DFT results

Crystal & Space group & System & Method & Remark & Result & experimental value \\
\hline
rhombohedral NaNCO & R3m & - & PBE & - & calculated band gap 4.4 eV & - \\
cubic BaCl2 & - & - & LDA & without LO-TO splitting & highest zone-center phonon 174 cm⁻¹ & - \\
rhombohedral Al4C3 & R-3m & at 16 GPa & r2SCAN & - & volume 11 Å³ per atom & Al4C3 (R-3m) at ambient pressure: volume = 11.42 Å³/atom (diffraction) \\
antifluorite Na2S & Fm-3m & - & PET-MAD-S 1.6 (machine-learned potential) & - & mean lattice thermal conductivity at 300 K 7.354 W/(m K); mean lattice thermal conductivity at 300 K with a single isotope of each element 7.381 W/(m K) & - \\
zinc-blende InP & F-43m & at 2 GPa & GW (G0W0 from PBE) & - & calculated band gap 1.5 eV & InP (zincblende, F-43m) at ambient pressure: band gap = 1.34 eV (300 K, direct) \\
rhombohedral BaTiO3 & R3m & - & PW91 & - & volume 13 Å³ per atom & volume = 12.83 Å³/atom (diffraction) \\
B1 YAs & - & - & PBE & - & volume 25 Å³ per atom & volume = 24.21 Å³/atom (diffraction) \\
tetragonal intermetallic PdAuSn & I4/mmm & keeping the CuAuSn lattice & PBE & - & density of states within about 0.2 eV of the Fermi level 0.452 states/eV per atom & - \\
body-centered cubic Li & - & -1.6% equibiaxial strain in (001) & LDA & - & resistivity times mean free path, ρλ (in the basal plane) 8.968 10⁻¹⁶ Ω m²; resistivity times mean free path, ρλ (along c) 9.055 10⁻¹⁶ Ω m²; energy relative to the unstrained cell -0.248 meV/atom; mean in-plane stress, positive in tension 0.081 GPa & - \\
zinc-blende CdSe & F-43m & - & rSCAN & - & formation energy -0.8 eV per atom & CdSe (hexagonal, P63mc): formation enthalpy = -144.8 kJ/mol (298 K) \\
AlN & F-43m & - & PBEsol & - & Poisson's ratio (Hill average) 0.253; Vickers hardness (empirical estimate) 18.05 GPa; longitudinal speed of sound in a polycrystal 10.55 km/s; transverse speed of sound in a polycrystal 6.069 km/s; elastic Debye temperature 916.8 K & AlN (P63mc): Poisson's ratio = 0.25 (ceramic, hot-pressed), longitudinal speed of sound = 10400 m/s, or 10.4 km/s (single crystal, thickness extensional mode); AlN (hexagonal, P63mc): Debye temperature = 950 K (from elastic constants, from polycrystalline elastic constants); AlN (wurtzite, P63mc): Vickers hardness = 1230 kgf/mm², transverse speed of sound = 6333 m/s \\
2H-SiC & - & -0.8% equibiaxial strain in (11-20) & PBEsol & - & lattice constant a 3.059 Å; lattice constant c 5.007 Å; density 3.264 g/cm³; mean distance to the nearest neighbour 1.872 Å; shortest distance from Si to its first shell of neighbours 1.872 Å; longest distance from Si to its first shell of neighbours 1.885 Å & unstrained SiC (2H wurtzite, P63mc): a = 3.079, c = 5.053 Å (single crystal, X-ray diffraction), density = 3.2 g/cm³ (single crystal, X-ray density, X-ray diffraction) \\
c-BN & - & - & PBE & - & volume 6 Å³ per atom & volume = 5.91 Å³/atom (diffraction) \\
tetragonal TiPbO3 & - & at a pressure of 12 GPa & TASK & - & calculated smallest direct gap 2.343 eV & - \\
tetragonal Al2BAs3 & I-4m2 & -1% equibiaxial strain in (110) & HSE06 & - & calculated band gap 1.4 eV & - \\
zinc-blende AlAs & F-43m & on the lattice of GaAs & PBEsol & - & mean distance to the nearest neighbour 2.464 Å; mean distance from the Al site to its 4 nearest neighbours 2.464 Å & - \\
cubic intermetallic CaTl3 & Pm-3m & - & PET-OMAD-S (machine-learned potential) & - & volume 27 Å³ per atom & volume = 27.54 Å³/atom (diffraction) \\
D022-Ga3Ti & I4/mmm & +0.5% equibiaxial strain in (001) & LDA & - & density of states within about 0.2 eV of the Fermi level 0.373 states/eV per atom; mean Fermi velocity 5.346 10⁵ m/s; energy relative to the unstrained cell 0.783 meV/atom; mean in-plane stress, positive in tension 1.407 GPa & - \\
monoclinic SrBaNBr & P2/m & - & LDA & doubtful: it includes the strain energy of another functional's geometry & formation energy -1.5 eV per atom & - \\
hexagonal intermetallic NbWCo6 & P-6m2 & - & r2SCAN & - & lowest optical phonon at the zone centre (negative if imaginary) 121.3 cm⁻¹ & - \\
zinc-blende ZnSe & F-43m & at 1 GPa & PBEsol+SOC & - & volume 22 Å³ per atom & ZnSe (F-43m) at ambient pressure: volume = 22.55 Å³/atom (diffraction) \\
hexagonal La2O2S & - & +2.4% equibiaxial strain in (0001) & MACE-MPA-0 (machine-learned potential) & - & volume 20 Å³ per atom & unstrained La2O2S (P-3m1): volume = 19.70 Å³/atom (diffraction) \\
hcp Re & P63/mmc & at 7.5 GPa & PBEsol & - & calculated band gap 0.0 eV & Re (P63/mmc) at ambient pressure: band gap = 0 eV (a metal, no gap) \\
NbC & Cmcm & - & PBE & - & formation energy -0.3 eV per atom & NbC (Fm-3m): formation enthalpy = -138 kJ/mol (298 K) \\
delafossite AlCuO2 & R-3m & - & PBEsol & - & shear modulus (Hill average) 82.58 GPa; Young's modulus (Hill average) 215.2 GPa; elastic constant C11 301.6 GPa; elastic constant C12 77.07 GPa; elastic constant C13 94.58 GPa; elastic constant C33 581.0 GPa & - \\
rock salt BaS & Fm-3m & -0.75% equibiaxial strain in (111) & GW (G0W0 from PBE) & - & calculated smallest direct gap 3.556 eV & unstrained BaS (NaCl structure, Fm-3m): smallest direct gap = 3.94 eV (2 K, at X) \\
zinc blende GaSb & - & at a pressure of 4 GPa & PBEsol on HSE06 bands + SOC & - & electron mobility at 300 K (mean over directions) 1283 cm²/(V s); hole mobility at 300 K (mean over directions) 1220 cm²/(V s) & GaSb (F-43m) at ambient pressure: electron mobility = 5000 cm²/(V s) (295 K); GaSb (zinc blende, F-43m) at ambient pressure: hole mobility = 0.085 m²/(V s) (298 K) \\
trigonal scandium gallium nitride ScGaN2 & P3m1 & - & B3LYP & - & calculated smallest direct gap 3.949 eV & - \\
vacancy-ordered double perovskite PtRb2Cl6 & - & keeping the Cs2PtCl6 lattice & r2SCAN & - & Poisson's ratio (Hill average) 0.195; longitudinal speed of sound in a polycrystal 2.042 km/s; transverse speed of sound in a polycrystal 1.258 km/s; elastic Debye temperature 132.3 K & - \\
alpha-AlF3 & R-3c & - & HSE06@PBE & - & calculated band gap 10.3 eV & band gap = 11.0 eV (approximate value) \\
orthorhombic intermetallic AgCuSn2 & Pmm2 & - & MACE-MPA-0 (machine-learned potential) & without LO-TO splitting & highest zone-center phonon 159 cm⁻¹ & - \\
CaZn3O4 & P-43m & - & PBE+D3(BJ) & - & formation energy -1.9 eV per atom & - \\